Tc₂MoSi (No. 123); PBEsol; ρ: 9.63 g cm⁻³; signed distance to the hull of all other phases (positive above): 123 meV atom⁻¹; DOS at the Fermi level: 0.78 per eV per atom
Cs₅SiBiAs₂ (No. 11), temperature: 300; r2SCAN; r2SCAN Boltzmann-transport lattice thermal conductivity κl along the best-conducting direction at 300 K: 0.26 W m⁻¹ K⁻¹; isotope-pure κph at T = 300 K, averaged over directions (BTE, r2SCAN): 0.21 W m⁻¹ K⁻¹; fractional four-phonon contribution to the inverse lifetime of heat-carrying phonons at 300 K from Boltzmann transport theory at the r2SCAN level: 21.2 %; phonon mean free path at 50% cumulative lattice thermal conductivity at 300 K (BTE, r2SCAN): 2.7 nm; κ_lat along the a axis at 300 K from the phonon Boltzmann equation in r2SCAN: 0.16 W m⁻¹ K⁻¹; r2SCAN lattice thermal conductivity κL in the b direction at 300 K from the phonon Boltzmann equation: 0.26 W m⁻¹ K⁻¹
In₃PdRh₂Ge₄ (No. 139); r2SCAN; atomic volume: 18.4 Å^3/atom
YInN2 (R-3m), temperature: 600, bands: hse06, carriers: holes, doping: 19; perturbation theory (r2SCAN); electronic relative permittivity εel provided to AMSET: 7.9
Ba₃GeO (No. 62); r2SCAN; total (electronic + ionic) dielectric constant: 34.5
SnPbGe₂Te₄ (No. 160); r2SCAN+rVV10; magnetic moment per atom: 0.00 μ_B/atom
calcite-type VBO₃; r2SCAN+U; largest atomic magnetic moment: 1.61 μB; Js: 0.52 T; energetic preference for ferromagnetism over the lowest-lying alternative ordering: 7 meV per magnetic atom; vs observed: net moment = 0.362 μB/atom (from static magnetisation)
PtMgO₃ (No. 161); r2SCAN; atomic volume: 10.5 Å^3/atom